formula; space group; case; lab value; method; remark; work function [eV]
TiNbRuAl2; I4mm; (110) surface plane, 4.3 Å thick layer; -; PBEsol; -; 4.28
RuCoSi2; P2_1; (001) surface plane, 4.6 Å thick layer; -; r²SCAN; -; 4.54
MoPt2-type VPt2; -; (001) surface plane, 16.8 Å thick layer; -; r²SCAN; -; 5.25
PdSeS; Pca2_1; (010) surface plane, 17.1 Å thick layer; -; optB88-vdW; -; 4.51
AgCuAl3; P3m1; (11-20) surface, 4.2 Å film; -; PBEsol; -; 4.44
2H-niobium diselenide; -; sheet, 2 layers thick; NbSe2 (P63/mmc): work function = 5.9 eV; r2SCAN+D3(BJ); -; 5.75
SrMg2CO; -; (11-20) film, film thickness ~8 Å, plane indexed on the ordered lattice; -; PBEsol; -; 2.94
WMoN2; P3m1; (11-20) surface, 8.7 Å film; -; LDA; -; 4.48
molybdenum disulphide (MoS2); -; substitutional antimony on the sulfur site in a sheet, 12.5% Sb doping; -; LAK; doubtful; 5.16
Pd2GeSi; Pmc21; (010) surface, 6.3 Å film; -; optB86b-vdW; -; 4.52
fcc copper; -; (311) surface plane, 14.0 Å thick layer; work function = 4.42 eV ((311) face); PBEsol; -; 4.57
LaPt2GeSi; P4/nmm; (100) surface plane, 6.5 Å thick layer; -; PBEsol; -; 4.05